First-principles data

| compound | space group | system | theory | remark | result | observed |
|---|---|---|---|---|---|---|
| Pb2ZrSnO6 (lead zirconium tin oxide) | P4/mmm, No. 123 | - | GGA-PBEsol | - | calculated band gap 2.3 eV | - |
| ordered Ge0.25Si0.75 | R3m, No. 160 | under 4 GPa | Tersoff (force field) | without LO-TO splitting | highest zone-center phonon frequency 547 cm⁻¹ | Ge0.25Si0.75 (diamond-type random alloy, Fd-3m): highest zone-centre phonon = 502 cm⁻¹ (film, 300 K, Raman scattering) |
| Nb-Mn-Co-Cu compound NbMnCo3Cu3 | P-4m2, No. 115 | - | GGA-PBE | - | largest spin moment on one atom 3.438 μB | - |
| HfSiC2 | Cm | +4.5% shear strain between [010] and [100] | GGA-PBEsol | - | calculated band gap 0.7 eV | - |
| L12 Pt3Zn | Pm-3m, No. 221 | +1% axial strain in the [001] direction | AM05 | doubtful | mean Fermi velocity 4.066 10⁵ m/s | - |
| C2 Ge1 Pb3 | P3m1, No. 156 | - | MACE-MPA-0 (machine-learned potential) | - | volume 23 Å³ per atom | - |
| PbRu2SnO6 | P4/mmm | at 4 GPa | LDA | - | calculated band gap 0.0 eV | - |
| W4GaS8 | F-43m | - | GGA-PBEsol | doubtful: the average over energy may be far from the value at the Fermi level itself, and can even change the other way | density of states within about 0.4 eV of the Fermi level 0.374 states/eV per atom | - |
| Al4GeO8 | C2/m | - | LDA | - | hole mass (harmonic mean over directions) 4.225 m_e | - |
| ordered Cd0.5Hg0.5Te | P-4m2, No. 115 | - | HSE | - | calculated band gap 0.6 eV | - |
| Al3AsSb2 | P3m1 | - | GGA-PBE | - | calculated smallest direct gap 0.342 eV | - |
| NbTaSiGe | Pmm2 | at 16 GPa | GGA-PBE | - | density of states within about 0.2 eV of the Fermi level 0.368 states/eV per atom | - |
| Cd2 Pb1 Se1 Te2 | Cm, No. 8 | - | r²SCAN | - | calculated smallest direct gap 1.289 eV | - |
| K2PtC2 (potassium platinum carbide) | P-3m1, No. 164 | - | r²SCAN | - | volume 24 Å³ per atom | - |
| Zr3TiSe8 | Amm2 | - | SevenNet-0 (machine-learned potential) | - | bulk modulus 17 GPa | - |
| Co-Ag-Zn compound CoAgZn2 | P4/mmm, No. 123 | (001)-plane biaxial strain: +1% | PW91 | - | volume 14 Å³ per atom | - |
| Al3 As2 In3 Sb4 | Cm, No. 8 | - | GGA-PBE | - | lattice constant a 19.28 Å; lattice constant b 4.440 Å; lattice constant c 8.909 Å; density 4.763 g/cm³; mean distance to the nearest neighbour 2.662 Å; β of the conventional cell 103.8 ° | - |
| orthorhombic sodium fluoborate | - | - | GGA-PBE | - | lattice constant a 6.975 Å; lattice constant c 6.959 Å; density 2.363 g/cm³; mean distance to the nearest neighbour 1.573 Å | a = 6.842, b = 6.272, c = 6.795 Å (293 K, synchrotron powder XRD, on the paper's own axes), density = 2.47 g/cm³ (orthorhombic, 293 K) |
| Ge6 Si1 Sn5 | P31m, No. 157 | (0001)-plane biaxial strain: +2% | r²SCAN | doubtful | energy relative to the unstrained cell 9.084 meV/atom | - |
| 2H-gold | - | - | EAM (force field) | - | elastic constant C44 21.73 GPa; Poisson's ratio (Hill average) 0.419; longitudinal speed of sound in a polycrystal 3.259 km/s; transverse speed of sound in a polycrystal 1.218 km/s; elastic Debye temperature 159.9 K | Au (Fm-3m): longitudinal speed of sound = 3.24 km/s (polycrystal, 295 K), transverse speed of sound = 1200 m/s (293 K, hard-drawn); Au (phase not stated): Poisson's ratio = 0.42 (298 K, 99.8% purity), Debye temperature = 165 K (low temperature limit) |
| HfV3O8 | Pmmm | - | GGA-PBEsol | - | lattice constant a 2.944 Å; lattice constant b 6.507 Å; lattice constant c 6.526 Å; density 6.101 g/cm³; mean distance to the nearest neighbour 1.927 Å | - |
| Cu1 P2 Sb1 Se6 | C2, No. 5 | - | r²SCAN+rVV10 | doubtful: it includes the strain energy of another functional's geometry | formation energy -0.2 eV per atom | - |
| ordered Sn0.125Si0.875 | P-43m, No. 215 | - | LDA | - | formation energy 0.1 eV per atom | - |
| iron monosilicide (FeSi) | P6_3/mmc, No. 194 | atoms initially in the NiAs-type arrangement | LDA | doubtful: it includes the strain energy of another functional's geometry | energy relative to the P213 structure 194.0 meV/atom | - |
| InGaAlAs3 (indium gallium aluminum arsenide) | P3m1, No. 156 | - | PET-MAD-S 1.6+D3(BJ) (machine-learned potential) | - | lowest optical phonon at the zone centre (negative if imaginary) 46.53 cm⁻¹ | - |
| simple cubic silicon | - | under 2.5 GPa | LDA | - | volume 15 Å³ per atom | Si (Fd-3m) at ambient pressure: volume = 20.02 Å³/atom (diffraction) |
| NaLiSn4As4 (sodium lithium tin arsenide) | P2/m, No. 10 | (001)-plane biaxial strain: -1.6% | r²SCAN | - | longest distance from As to its first shell of neighbours 3.004 Å; strain normal to the (001) plane 0.935 % | - |
| SnSi3C4 | P-43m | +1% biaxial strain in the (111) plane | MACE-MPA-0 (machine-learned potential) | - | volume 12 Å³ per atom | - |
| Ca3MgO4 (calcium magnesium oxide) | P4/mmm, No. 123 | - | rigid-ion Morse (force field) | - | shear modulus (Hill average) 70.15 GPa; Young's modulus (Hill average) 177.5 GPa; elastic constant C11 210.7 GPa; elastic constant C12 109.5 GPa; elastic constant C13 53.87 GPa; elastic constant C33 276.7 GPa | - |
| Ta2Nb2CN3 | C2/m | - | r²SCAN | doubtful: it includes the strain energy of another functional's geometry | formation energy -1.1 eV per atom | - |
| platinum (Pt) | Im-3m, No. 229 | - | LDA | - | density of states within about 0.2 eV of the Fermi level 0.915 states/eV per atom; mean Fermi velocity 7.096 10⁵ m/s; energy relative to the fcc structure 94.51 meV/atom | - |
| Pd3Ru2PtSi3 (palladium ruthenium platinum silicide) | Amm2, No. 38 | (001)-plane biaxial strain: +1% | MACE-MPA-0 (machine-learned potential) | - | volume 14 Å³ per atom | - |